DFT results

| formula | symmetry | functional | enthalpy of formation [eV atom⁻¹] | experiment |
|---|---|---|---|---|
| LuB3O6 | Pca21, orthorhombic | r2SCAN meta-GGA | -2.91 | - |
| barium orthoborate (Ba3(BO3)2) | C2/c, monoclinic | DFT (PBEsol) | -2.87 | - |
| lanthanum iron molybdenum oxide (LaFeMoO6) | P21/m, monoclinic | r2SCAN+U | -2.46 | - |
| Cr2O3(SO4)2 | P-1, triclinic | r2SCAN+U | -1.55 | - |
| La3Sn2Si | Cmcm | r2SCAN meta-GGA | -0.85 | - |
| KYBe4N4 | I4/mcm | r2SCAN+rVV10 | -1.25 | - |
| cesium titanium sulfide (Cs2TiS3) | Cmcm, orthorhombic | r2SCANh | -1.67 | - |
| lithium cadmium hafnium sulfide (Li2CdHfS4) | Pmn21, orthorhombic | r2SCAN meta-GGA | -1.40 | - |
| Cs2NaLuCl6 double perovskite | - | DFT (PBE) | -2.17 | formation enthalpy -2390 kJ/mol (ideal cryolite (elpasolite), cubic, single crystal, 298 K, solution calorimetry with thermochemical cycle) |
| intermetallic EuAu5 | P6/mmm, hexagonal | DFT (PBE) | -0.45 | - |
| KCuCl2F | I4/mcm, tetragonal | r2SCAN meta-GGA | -1.69 | - |
| sodium palladium oxide (NaPdO2) | C2/m, monoclinic | r2SCAN meta-GGA | -1.00 | - |
| rubidium auride (RbAu) | Pm-3m, cubic | HSEsol | -0.11 | - |
| alpha-sodium trioxovanadate(V) | - | r2SCAN+rVV10 | -2.52 | formation enthalpy -1148 kJ/mol (298 K, Barin's thermochemical tables) |
| sodium barium nickel hydride (NaBaNiH3) | P63/mmc, hexagonal | r2SCAN meta-GGA | -0.37 | - |
| rutile ferrous fluoride | - | PBE+U | -2.61 | formation enthalpy -711.6 kJ/mol (298 K) |
| titanium iridium phosphide (TiIrP) | F-43m, cubic | r2SCAN meta-GGA | -1.06 | - |
| calcium scandium oxide (CaSc2O4) | Cmcm, orthorhombic | DFT (PBE) | -3.37 | - |
| scandium iron aluminum silicide (Sc3FeAl3Si2) | P-62m, hexagonal | r2SCAN meta-GGA | -0.65 | - |
| B4O5F2 | Pna21, orthorhombic | r2SCAN meta-GGA | -2.62 | - |
| cesium lutetium oxide (CsLuO2) | P-3m1, trigonal | r2SCAN+rVV10 | -2.89 | - |
| Sr4Ru3O12 | R-3 | r2SCAN meta-GGA | -2.06 | - |
| GdIr4Zn | Cmmm | r2SCAN meta-GGA | -0.31 | - |
| Li2ReO3 | C2/m | r2SCAN meta-GGA | -1.96 | - |
| Mg2TiNb8O16 | P2 | r2SCANh | -2.75 | - |
| LaPt | Cmcm | r2SCAN meta-GGA | -1.27 | formation enthalpy -199 kJ/mol (298 K, high temperature calorimetry) |
| rubidium manganese telluride (Rb2Mn5Te6) | F222, orthorhombic | DFT (PBE) | -0.46 | - |
| potassium lanthanum aluminum silicide (KLaAl2Si2) | P-3m1, trigonal | r2SCAN meta-GGA | -0.38 | - |
| PaOF3 | Cm, monoclinic | r2SCAN+rVV10 | -4.02 | - |
| zinc molybdenum oxide (ZnMoO4) | Fd-3m, cubic | r2SCAN meta-GGA | -1.91 | ZnMoO4 (P-1): formation enthalpy -1139.7 kJ/mol |
| lithium molybdenum oxide (LiMo4O8) | P2, monoclinic | r2SCAN+U | -1.97 | - |
| tungstic oxide (WO3) | P21/c, monoclinic | r2SCAN meta-GGA | -2.31 | WO3 (yellow, P21/c): formation enthalpy -840 kJ/mol, or -2.18 eV/atom (298 K) |